compound  symmetry  system  measured  method  result
Zr$_3$C$_2$Te  P6$_3$/mmc  -  -  r²SCAN  net magnetization 0.00 μB per atom
Sr2CrO3  Immm  -  -  r²SCAN0  formation energy per atom -2.76 eV/atom
(0001)-oriented Al$_7$Ta$_6$ surface  R$\bar{3}$m  slab: large  -  r²SCAN  H adsorption energy (r2SCAN) -0.65 eV
TaTiS$_4$  Cc  -  -  rev-vdW-DF2  density ρ 5.03 g/cm^3; formation energy with respect to competing phases 44 meV/atom; density of states at the Fermi level 0.35 per eV per atom
GaLiO$_2$  I$\bar{4}$2d  -  GaLiO2 (Pna21): volume = 10.75 Å³/atom (diffraction)  HSE06  average volume per atom 10.8 A^3/atom
WTi$_{11}$Hf$_4$O$_{32}$  P1  spin polarization neglected  -  HSE06  formation energy per atom -3.18 eV/atom
(110)-oriented Al$_4$As$_2$S$_3$ surface  Cmc2$_1$  -  -  r²SCAN+rVV10  IP 6.34 eV
2H-SiC  -  -  SiC (β, cubic, F-43m): formation enthalpy = -65 kJ/mol (298 K)  r²SCAN+rVV10  formation energy per atom -0.32 eV/atom